- C4H4GaI3N2 [P-1, No. 2]: rVV10 volume 19.1 Å³/atom; vs experiment: volume 19.56 Å³/atom (123 K, diffraction)
- Cu2AgCo9 [P-1, No. 2], -1% biaxial strain in the (001) plane: DFT-PBEsol volume 11.0 Å³/atom
- Co4CuRuAl2 [Cmmm]: DFT-PBEsol volume 11.4 Å³/atom
- Ga2ScYN4 [I-4m2, No. 119]: DFT-r2SCAN volume 11.6 Å³/atom
- Hf2N2Se [P63/mmc, No. 194], -1.6% biaxial strain in the (0001) plane: DFT-PBEsol volume 14.4 Å³/atom
- ScSb2 [P4/nmm, No. 129]: DFT-PBEsol volume 24.0 Å³/atom
- OsCoYGe2 [I-4m2, No. 119]: DFT-PBEsol volume 16.5 Å³/atom
- AuHf4GeC2 [P-6m2, No. 187], +3% biaxial strain in the (0001) plane: DFT-HSE06 volume 16.8 Å³/atom
- TiCu2Al [Fm-3m], +1.2% biaxial strain in the (111) plane: MACE-MPA-0 (machine-learned potential) volume 14.0 Å³/atom; vs experiment: unstrained TiCu2Al (Fm-3m): volume 13.66 Å³/atom (diffraction)
- CoRbO6Cl [P312, No. 149]: MACE-MPA-0 (machine-learned potential) volume 14.0 Å³/atom
- rock-salt yttrium antimonide [Fm-3m, No. 225]: DFT-PBEsol volume 28.6 Å³/atom; vs experiment: volume 29.28 Å³/atom (diffraction)
- Cd5SSeTe3 [R3m], +3% biaxial strain in the (0001) plane: DFT-r2SCAN volume 33.0 Å³/atom